Computed values

We ran r2SCAN+rVV10 on Sn3PtS3Se5 [P3m1] and found that its a-axis length is 3.737 Å, its c-axis length is 23.68 Å, its ρ_calc is 6.043 g/cm³ and its ⟨dNN⟩ is 2.603 Å.
We ran LDA on Ga3In3PSb5 [Pmm2, #25] and found that its average DOS within approximately ±0.4 eV of the Fermi level is 0.421 states/eV per atom.
When Bi3ScSb2Te9 [P3m1, #156] (uniaxial [11-20] strain of +1%) is calculated with r2SCAN+D3(BJ), the E(ε) − E(0) is 0.555 meV/atom and the longitudinal stress in uniaxial tension (+) or compression (−) is 0.541 GPa.
We ran HSE06 on InPd3 [Pm-3m, #221] (uniaxial strain ∥ [111]: +1.6%, transverse dimensions constant) and found that its average DOS within approximately ±0.2 eV of the Fermi level is 0.418 states/eV per atom and its average Fermi velocity is 6.468 10⁵ m/s.
When Nb15Mn [Cmmm] is calculated with r2SCAN, the theoretical bandgap energy is 0.00 eV.
We ran PBEsol+DMFT on CoW5 [Cmmm, #65] (uniaxial [100] strain of -0.75%) and found that its theoretical bandgap energy is 0.00 eV.
We ran PET-OMAD-S (machine-learned potential) on TiSn2O4 [P42/mbc, #135] and found that its cell volume per atom is 15.1 Å³ per atom.
When Li2CdTe2 [P21/m] (at 0.5 GPa) is calculated with r2SCAN, the electron effective mass is 0.33 mₑ.
When Ga2HfF8 [C2/m, #12] is calculated with HSE12s, the theoretical Eg (direct) is 5.699 eV.
We ran HISS on AuW2 [C2/m, #12] and found that its cell volume per atom is 16.3 Å³ per atom.
When NaTaF6 [Fm-3m] (+1% biaxial strain in the (111) plane) is calculated with r2SCAN, the cell volume per atom is 18.1 Å³ per atom.
When PdIrLa [Imma, #74] (+1.5% (001) biaxial strain) is calculated with r2SCAN+SOC, the average DOS within approximately ±0.2 eV of the Fermi level is 0.613 states/eV per atom.
We ran r2SCAN-L on rock-salt InTe (uniaxial [111] strain of +2.4%) and found that its cell volume per atom is 30.9 Å³ per atom. When unstrained InTe (Fm-3m) is measured, the volume is 29.22 Å³/atom (diffraction).
When akimotoite (MgSiO3) [R-3, #148] (uniaxial [1-100] strain of -4.5%) is calculated with AK13, the electron effective mass is 0.48 mₑ.
When Ni2GeO4 [Fd-3m] (at 5 GPa) is calculated with HSE06, the max. atomic spin moment ms is 1.706 μ_B and the median ħω of optical transitions is 11.61 eV. When Ni2GeO4 (cubic, Fd-3m) at ambient pressure is measured, the ordered moment is 2.2 μB (for Ni, 4.2 K).
When Pt4Ni3PdAu4Ga4 [I4mm] is calculated with PBEsol, the average DOS within approximately ±0.4 eV of the Fermi level is 0.358 states/eV per atom.